* Mo2SSe2Te in P3m1: PBE+D3(BJ) cell volume per atom 20.1 Å³ per atom
* Ga$_2$AlSbAs$_2$ in P3m1, #156: PET-OMAD-S (machine-learned potential) cell volume per atom 24.7 Å³ per atom
* Sr$_2$SnNbO$_6$ in P4/mmm, #123: PBEsol cell volume per atom 13.3 Å³ per atom
* InBAsSb in R3m, #160: MACE-MPA-0 (machine-learned potential) cell volume per atom 23.9 Å³ per atom
* B$_3$V$_3$N$_8$ in P$\bar{6}$, #174, uniaxial strain ∥ [1$\bar{1}$00]: -1.5%: PET-MAD-S 1.6 (machine-learned potential) cell volume per atom 9.6 Å³ per atom
* TiSi$_2$O$_6$ in C2, #5: rigid-ion Morse (force field) cell volume per atom 14.4 Å³ per atom
* CdMgSSe in Pmm2, #25: PBEsol cell volume per atom 25.3 Å³ per atom
* BeCl$_2$ in P$\bar{3}$m1, #164: LDA cell volume per atom 16.5 Å³ per atom; vs expt.: BeCl2 (Ibam): volume = 22.58 Å³/atom (diffraction)